Computed values

We ran PBEsol on Sn2CuCoNb2 (#156) (uniaxial strain ∥ [1-100]: +3%) and found that its length of lattice vector a is 4.436 angstrom, its cell parameter along the c axis is 5.902 angstrom, its density is 9.188 g/cm^3, its mean NN distance is 2.613 angstrom, its minimum first-shell coordination distance d_min of Cu is 2.533 angstrom and its longest Cu bond length in the first coordination shell is 2.900 angstrom.

When ordered Sn0.5Ge0.5 (#186) (uniaxial strain ∥ [11-20]: +1.6%) is calculated with LDA, the min. optical phonon freq. at Γ (imag. as negative) is 39.92 cm⁻¹.

We ran MACE-MPA-0 (machine-learned potential) on Ga4P2AsSb (#8) and found that its min. optical phonon freq. at Γ (imag. as negative) is 59.78 cm⁻¹.

In experiments on unstrained TiSrO3 (Pm-3m), the band gap is 3.2 eV (bulk). We ran GW (G0W0 from PBE) on cubic TiSrO3 (uniaxial strain ∥ [110]: +2%) and found that its calculated E_gap is 3.21 eV.

We ran r2SCAN on VScPb2O6 (#38) and found that its volume per atom is 13.7 Å3/atom.

We ran MACE-MPA-0 (machine-learned potential) on In2NP (P3m1) (+0.8% uniaxial strain along [1-100]) and found that its strain energy E_s is 0.359 meV atom⁻¹ and its σ (uniaxial, tension positive) is 0.696 GPa.

When La4O3Te3 (#10) is calculated with PBEsol, the volume per atom is 24.9 Å3/atom.

Experiment gives unstrained CuCl (P63mc) a volume of 21.25 Å³/atom (diffraction). We ran r2SCAN+D3(BJ) on wurtzite CuCl (uniaxial strain ∥ [1-100]: +0.8%) and found that its volume per atom is 18.9 Å3/atom.

When MoSeTe (Pm) is calculated with PBEsol, the density of states within about 0.4 eV of the Fermi energy is 0.347 states/eV per atom.

We ran vdW-DF-cx on MoZrN2 (#187) (+0.5% (0001) biaxial strain) (remark: without LO-TO splitting) and found that its top zone-centre optical mode is 605 cm⁻¹.

When CdIn2 (#139) (same cell size and shape as Hg2Cd) is calculated with PBE+D4, the density of states within about 0.2 eV of the Fermi energy is 0.435 states/eV per atom.

When a freestanding sheet of CPH6F is calculated with PBE0@PBE (remark: doubtful), the ionisation energy is 8.19 eV.

When 1T-NbTe2 (#164) (-1.5% (0001) biaxial strain) is calculated with PBE+D3(BJ), the out-of-plane strain ε_⊥ for the (0001) orientation is 1.419 %.

We ran MACE-MPA-0 (machine-learned potential) on SnZn2GeO6 (#146) (+0.8% (0001) biaxial strain) and found that its strain energy E_s is 1.570 meV atom⁻¹ and its average in-plane stress (σ_xx + σ_yy)/2 (tensile > 0) is 2.886 GPa.

We ran r2SCAN on WMo2N3 (P63/mmc) (at 5 GPa) and found that its length of lattice vector a is 2.836 angstrom, its cell parameter along the c axis is 17.09 angstrom, its density is 11.66 g/cm^3, its mean NN distance is 2.163 angstrom, its minimum first-shell coordination distance d_min of N is 2.162 angstrom and its longest N bond length in the first coordination shell is 2.185 angstrom.

We ran LDA on GeSSe (#156) and found that its C44 is 11.78 GPa.

We ran PBEsol on ordered Al0.5Ga0.5F3 (#148) (+1.5% (0001) biaxial strain) and found that its calculated direct band gap is 5.584 eV.

When CsRbGeF6 (#156) is calculated with PBE, the volume per atom is 18.9 Å3/atom.

When Mn2CaSrO6 (#123) is calculated with PBEsol (remark: not the ground state), the volume per atom is 10.6 Å3/atom.

When Zr2SrBaO6 (#38) is calculated with PBEsol, the volume per atom is 14.4 Å3/atom.

We ran LDA on ScBN2 (#33) and found that its volume per atom is 8.8 Å3/atom.

When Ti2BaSrO6 (#123) (+2% biaxial strain in (001), no Poisson relaxation) is calculated with PBEsol (remark: doubtful), the hole effective mass (harmonic mean over directions) is 1.208 m₀ and the strain energy E_s is 12.51 meV atom⁻¹.

We ran PBEsol on ordered W0.5Mo0.5N (#25) and found that its v_t (polycrystal) is 3.586 km s⁻¹ and its Debye temperature from elastic constants is 554.3 K.

We ran PBE on ZnLiAgS2 (#119) and found that its calculated E_gap is 0.62 eV.